Simulation summary

Within r2SCAN+rVV10, Al2SSe2 (I41md) (on the lattice of Ga2SSe2) is found to have a calculated E_gap of 3.0 eV.
Within HSE06, NiAs-type PtSn (+1.6% biaxial strain in the (11-20) plane, other dimensions held) is found to have a calculated E_gap of 0.0 eV. Experiment gives unstrained PtSn (B8_1, P63/mmc) a band gap of 0 eV (a metal, no gap).
Within DD-r2SCANH, SnSi3O8 (C2/m, no. 12) is found to have a calculated E_gap of 6.9 eV.
Mg3ZnO4 (C2/m, no. 12) (+1.5% biaxial strain in the (100) plane, other dimensions held) was studied in HSE06, where its calculated E_gap equals 4.9 eV.
Within HSE06, Ir2CuAl (P4mm, no. 99) is found to have a calculated E_gap of 0.0 eV.
Ga3AlSb3As (Cm) was studied in HSE12, where its calculated E_gap equals 0.7 eV.
Within PBEsol, SrHSCl (P63mc) is found to have a calculated E_gap of 3.9 eV.
Hf4RhIn (P4/mmm) (-1.2% biaxial strain in the (001) plane) was studied in HSE06, where its calculated E_gap equals 0.0 eV.
Within PBEsol+D3(BJ), rhombohedral beta-CuCNS (+2% uniaxial strain along [11-20], other dimensions held) is found to have a calculated E_gap of 2.2 eV. In experiments on unstrained CuCNS (beta, hexagonal (rhombohedral), R3m), the band gap is 3.6 eV (powder, UV-visible absorption).
Within HSE06, potassium dichloroiodate(I) (KICl2) (R-3m, no. 166) is found to have a calculated E_gap of 3.4 eV.
CsRbAgSb (Ama2, no. 40) (+3% biaxial strain in the (001) plane) was studied in GW (G0W0 from HSE06), where its calculated E_gap equals 2.0 eV.
Within HSE06, chalcopyrite magnesium silicon arsenide (-3% biaxial strain in the (110) plane, other dimensions held) is found to have a calculated E_gap of 1.6 eV. Measurements on unstrained MgSiAs2 (I-42d) find a band gap of 1.83 eV.
InAl5As4Bi2 (P3m1) (on the lattice of InAl5As4Sb2) was studied in PBEsol, where its calculated E_gap equals 0.0 eV.
Mo3As2P (R32, no. 155) was studied in PBEsol, where its calculated E_gap equals 0.0 eV.
Within B3LYP+SOC, YBS3 (C2/m, no. 12) is found to have a calculated E_gap of 2.9 eV.
montroydite (mercury(II) oxide) (Pnma, no. 62) (+2.25% shear strain between [100] and [001]) was studied in HSE06+D3 (remark: doubtful: two programs disagree under rVV10), where its calculated E_gap equals 2.6 eV. When unstrained HgO (Pnma) is measured, the band gap is 2.2 eV (at an unstated temperature).